Ta2PdS6 [C2/m] (+1.5% uniaxial strain along [010]) was studied in PBE+D3(BJ), where its computed band-gap energy equals 0.00 eV. Experiment gives Ta2PdS6 (C2/m) a band gap of 0.82 eV (nanostructure, 3 layers). Within PBEsol0, B1 BaTe is found to have a computed band-gap energy of 2.70 eV. TiO2 [P3221] (on the lattice of GeO2) was studied in PBEsol, where its computed band-gap energy equals 3.49 eV. When unstrained TiO2 (anatase, I41/amd) is measured, the band gap is 3.29 eV (powder, 300 K, UV-VIS-NIR reflection spectroscopy). Within r2SCAN, InCuO [Pma2] is found to have a computed band-gap energy of 0.00 eV. Within r2SCANh, TiSiO4 [F-43m] (started as I-4) is found to have a computed band-gap energy of 5.49 eV. Within r2SCAN+SOC, Pb3SnTi2O9 [Cm] ([010] axis strained by +1%, remaining dimensions unchanged) is found to have a computed band-gap energy of 2.63 eV. Within PBEsol, TiSn2SiO8 [P-1] is found to have a computed band-gap energy of 1.83 eV. wurtzite-derived ZnSiN2 (+1.5% [010] uniaxial strain) was studied in HSE06@PBE, where its computed band-gap energy equals 4.55 eV. Within LDA, Ti2W3Cu [C2] is found to have a computed band-gap energy of 0.00 eV. Within TPSS, ordered Hf1.5Ti1.5C2 [P3m1] (under 8 GPa pressure) is found to have a computed band-gap energy of 0.00 eV. Sc3B5As8 [Pm] was studied in LDA, where its computed band-gap energy equals 0.00 eV. Within r2SCAN, KMgLaH6 [P3m1] is found to have a computed band-gap energy of 3.25 eV. SrZrO2Br2 [P4mm] was studied in PBE0@PBE, where its computed band-gap energy equals 4.72 eV. SiC [P3m1] was studied in PW91, where its computed band-gap energy equals 1.78 eV. Experimentally, SiC (6H, P63mc) has a band gap of 3.02 eV (indirect). ScBN2 [I41/amd] (under 5 GPa pressure) was studied in PBE0 (remark: doubtful: the step to a band edge, which was taken from another method's bands, may not hold here), where its computed band-gap energy equals 1.69 eV. Within PBEsol, Na6Se5O [P31m] (cell parameters taken from Na6S5O) is found to have a computed band-gap energy of 0.00 eV.